Calculated properties

1. GaS2 (space group P-1, #2), Al incorporated on the Ga sublattice, 1/12 substitution: r²SCAN+D3(BJ) cell parameter a 3.677 Å, b 5.037 Å, c 7.474 Å, average nearest-neighbor distance at the 4-coordinate dopant site 2.279 Å, relative change in mean atomic volume 0.028 %
2. Li4TeO5 (space group P-1, #2): r2SCAN meta-GGA cell parameter a 5.100 Å, b 5.161 Å, c 7.749 Å; vs experimental value: a = 5.175, b = 7.749, c = 5.098 Å (diffraction, on the paper's own axes)
3. tungsten diboride (WB2) (space group R-3m, #166), Ti incorporated on the W sublattice, 12.5% Ti-doped: r2SCAN meta-GGA cell parameter a 3.005 Å, c 20.98 Å, average nearest-neighbor distance at the 10-coordinate dopant site 2.334 Å, relative change in mean atomic volume -0.167 %
4. Na2ScSbSe4 (space group P2/m, #10): r2SCAN meta-GGA cell parameter a 7.046 Å, b 4.020 Å, c 7.282 Å
5. Sr4Fe3IrSi4 (space group P-4m2, #115): DFT (PBEsol) cell parameter a 4.040 Å, c 16.84 Å
6. HfNb2B4 (space group Immm, #71), C incorporated on the B sublattice (9-fold site), 1/20 substitution: r2SCAN meta-GGA cell parameter a 3.149 Å, b 3.358 Å, c 14.15 Å, average nearest-neighbor distance at the 2-coordinate dopant site 1.797 Å, relative change in mean atomic volume -0.570 %
7. Ta2Mo3 (space group I4/mmm, #139): r2SCAN meta-GGA cell parameter a 3.197 Å, c 16.08 Å
8. Mg2ZrIr3 (space group Cmmm, #65): r2SCAN meta-GGA cell parameter a 4.485 Å, b 13.43 Å, c 6.272 Å, mass per unit volume 12.59 g/cc, avg. NN distance rNN 2.709 Å, smallest interatomic separation 2.703 Å
9. SnSi15 (space group P3m1): r2SCAN meta-GGA cell parameter a 3.878 Å, c 25.73 Å
10. MnCoPt6 (space group P4/mmm, #123), Cu incorporated on the Co sublattice, 1/4 substitution: r2SCAN meta-GGA (remark: not the ground state) cell parameter a 3.884 Å, c 7.809 Å, average nearest-neighbor distance at the 12-coordinate dopant site 2.746 Å, relative change in mean atomic volume -0.015 %
11. silver vanadium trioxide (AgVO3) (space group P1, #1), Hg incorporated on the Ag sublattice (site 2 of 4), 1/8 substitution: r2SCAN meta-GGA cell parameter a 3.556 Å, b 8.038 Å, c 9.211 Å, average nearest-neighbor distance at the 5-coordinate dopant site 2.486 Å, relative change in mean atomic volume 0.944 %
12. Fe3Co (space group Cmmm): r2SCAN meta-GGA cell parameter a 5.704 Å, b 11.35 Å, c 2.834 Å
13. PdGeSe4 (space group P-1, #2), Ga incorporated on the Ge sublattice, 1/6 substitution: rVV10 cell parameter a 3.737 Å, b 6.021 Å, c 6.467 Å, average nearest-neighbor distance at the 6-coordinate dopant site 2.635 Å, relative change in mean atomic volume -0.323 %
14. rock-salt cadmium(II) selenide: r2SCAN meta-GGA cell parameter a 5.696 Å
15. Ru2FeAl (space group P4/mmm), Hg substituting for Al, 1 in 8: DFT (PBEsol) cell parameter a 4.177 Å, c 2.979 Å, average nearest-neighbor distance at the 8-coordinate dopant site 2.641 Å, relative change in mean atomic volume 1.902 %
16. TiAuAl (space group F-43m, #216), Hg incorporated on the Al sublattice, 1/8 substitution: r2SCAN meta-GGA cell parameter a 6.097 Å, average nearest-neighbor distance at the 4-coordinate dopant site 2.746 Å, relative change in mean atomic volume 1.446 %
17. Fr2SiCl6 (space group Fm-3m): r2SCAN meta-GGA cell parameter a 10.47 Å
18. PbFAt, 2D form: r2SCAN meta-GGA cell parameter a 4.238 Å, vertical height h between the lowest and highest atoms 6.327 Å
19. Co3Si (space group P6_3/mmc, #194), Be incorporated on the Si sublattice, 1/6 substitution: r2SCAN meta-GGA (remark: doubtful: the cells may be in different spin or electronic states, so their differences needn't come from the stated change) cell parameter a 4.909 Å, c 4.023 Å, average nearest-neighbor distance at the 12-coordinate dopant site 2.421 Å, relative change in mean atomic volume 3.643 %
20. Sr2HFCl2 (space group P-4m2, #115), Se incorporated on the Cl sublattice, 1/16 substitution: HSE06 hybrid DFT cell parameter a 4.139 Å, c 7.014 Å, average nearest-neighbor distance at the 9-coordinate dopant site 3.143 Å, relative change in mean atomic volume 0.903 %
21. Zn6AgTi7O21 (space group R3, #146), distant pair: r2SCAN meta-GGA cell parameter a 13.54 Å, c 13.79 Å, minimum Ag–Ag separation 6.378 Å
22. In3Te4 (space group P-43m), Cd substituting for In, 1 in 12: r2SCAN meta-GGA cell parameter a 6.422 Å, average nearest-neighbor distance at the 4-coordinate dopant site 2.858 Å, relative change in mean atomic volume -1.411 %
23. orthorhombic lanthanum indium oxide, H incorporated on the O sublattice (3-fold site), 1/24 substitution: r2SCAN meta-GGA cell parameter a 5.979 Å, b 8.273 Å, c 5.743 Å, average nearest-neighbor distance at the 3-coordinate dopant site 2.280 Å, relative change in mean atomic volume 0.903 %
24. Pb5S2Te3 (space group R-3m), Al substituting for Pb (site 1 of 3), 1 in 20: r2SCAN meta-GGA cell parameter a 4.447 Å, c 54.02 Å, average nearest-neighbor distance at the 6-coordinate dopant site 2.973 Å, relative change in mean atomic volume -1.548 %